Computed values

Formula & Space group & Case & Functional & Remark & Result & experimental value \\
\hline
hexagonal Cu$_{5}$Gd & P6/mmm & +1% biaxial strain parallel to (0001) & LDA+U & - & density of states at the Fermi energy 0.612 states/eV per atom; spin polarization around the Fermi energy 15.93 % & - \\
monoclinic AlGa$_{2}$In$_{3}$P$_{6}$ & Cm & - & MACE-MPA-0 (machine-learned potential) & - & lowest Γ-point phonon frequency excluding acoustic modes (imaginary reported as negative) 63.05 1/cm & - \\
trigonal Mo$_{2}$Se$_{3}$Te & P3m1 & -1% axial strain in the [11$\bar{2}$0] direction & GW (G₀W₀@LDA) & doubtful & theoretical minimum vertical band gap 1.288 eV & Mo2Se3Te (alloy, P63/mmc): optical gap 1.42 eV (1 layer, photoluminescence peak) \\
zinc-blende CdSe & - & - & DFT-PBEsol & - & average nearest-neighbor distance ⟨d$_{NN}$⟩ 2.631 Å; a-axis length 6.076 Å; average of the 4 shortest interatomic distances from the Cd site 2.631 Å & a = 6.05 Å (β (cubic)) \\
CdSc2S4 & P1 & - & DFT-PBE & doubtful: it includes the strain energy of another functional's geometry & E$_{form}$ -1.36 eV per atom & - \\
trigonal AlGa$_{4}$BN$_{6}$ & P3m1 & - & PET-OMat-S (machine-learned potential) & - & E$_{form}$ -0.60 eV per atom & - \\
As2 K4 Zn1 & No. 166 & - & PET-MAD-S 1.6 (machine-learned potential) & - & stiffness matrix element C44 5.65 GPa; isotropic Poisson ratio (VRH) 0.277; aggregate compressional wave velocity V$_{P}$ 3.494 km/s; polycrystalline shear wave velocity 1.941 km/s; Debye characteristic temperature from elastic data 194.6 K & - \\
Ni2 Pd1 Tb2 & No. 127 & - & DFT-PBE & - & V/N 18.6 Å^3/atom & - \\
GaAl3O6 & R-3 & +1% biaxial strain in the (0001) plane & DFT-PBEsol & - & V/N 9.6 Å^3/atom & - \\
tetragonal NiCoIr$_{10}$Mg$_{4}$B$_{4}$ & P4/m & -3.6% biaxial strain parallel to (001) & MACE-MPA-0 (machine-learned potential) & - & V/N 12.4 Å^3/atom & - \\
monoclinic Ni$_{3}$Co$_{2}$Fe$_{5}$ & P2/m & +2% axial strain in the [010] direction & DFT-PBEsol & - & V/N 10.9 Å^3/atom & - \\
BaWO3 & Pm-3m & - & DFT (r2SCAN) & without LO-TO splitting & ω$_{max}$(Γ) 576 1/cm & - \\
K2ClBr & R-3m & +1% biaxial strain in the (0001) plane, other dimensions held & DFT (r2SCAN) & - & effective mass of electrons 0.42 m_0 & - \\
orthorhombic Ga$_{2}$PAs & Pmn2$_{1}$ & - & GFN1-xTB (tight binding) & - & bulk modulus K 63 GPa & - \\
hexagonal CoRu$_{2}$ & P$\bar{6}$2m & with the lattice vectors of Ru$_{2}$Pt & DFT-PBE & - & near-Fermi-level density of states (DOS, window half-width ≈ 0.2 eV) 1.269 states/eV per atom; spin polarization around the Fermi energy -7.78 %; largest atomic spin magnetic moment 1.526 μ_B & - \\
tetragonal Fe$_{2}$VTi & P4/mmm & - & rSCAN & doubtful: it includes the strain energy of another functional's geometry & E$_{form}$ -0.11 eV per atom & - \\
rhombohedral In₂GaAlS₆ & R3 & - & MACE-MPA-0 (machine-learned potential) & - & V/N 20.4 Å^3/atom & - \\
Be15V6Ni8 & Fm-3m & - & DFT-PBE & - & largest atomic spin magnetic moment 0.000 μ_B & - \\
GeZrO3 & Pm-3m & at 6 GPa & DFT-PBEsol & - & theoretical minimum vertical band gap 1.802 eV & - \\
TaNbP2 & Imm2 & -1% biaxial strain in the (010) plane & DFT (LDA) & - & longest Nb bond length in the first coordination shell 2.505 Å; ε$_{zz}$ (z normal to the (010) plane) 0.857 % & - \\
orthorhombic InMo$_{2}$Zr$_{2}$Te$_{8}$ & Imm2 & +1% biaxial strain parallel to (001) & DFT-PBE & - & magnetic moment per atom 0.05 μB/atom & - \\
Cd2ZnTe3 & I-4m2 & - & vdW-DF2 & - & G$_{Hill}$ 8.88 GPa; Young's modulus E in the Hill approximation 24.24 GPa; stiffness matrix element C11 51.38 GPa; stiffness matrix element C12 15.64 GPa; stiffness matrix element C13 24.62 GPa & - \\
WC-type MoN & P$\bar{6}$m2 & +3% biaxial strain parallel to (0001) & DFT-PBE & without LO-TO splitting & ω$_{max}$(Γ) 449 1/cm & - \\
Ta2Co & I4/mcm & +2% biaxial strain in the (001) plane & DFT-PBE & - & a-axis length 6.248 Å; length of lattice vector c 4.897 Å; mass per unit volume 14.62 g cm⁻³; average nearest-neighbor distance ⟨d$_{NN}$⟩ 2.580 Å; d$_{min}$(Co–first shell) 2.448 Å; longest Co bond length in the first coordination shell 2.646 Å & unstrained Ta2Co (I4/mcm): a = 6.116, c = 4.969 Å (diffraction) \\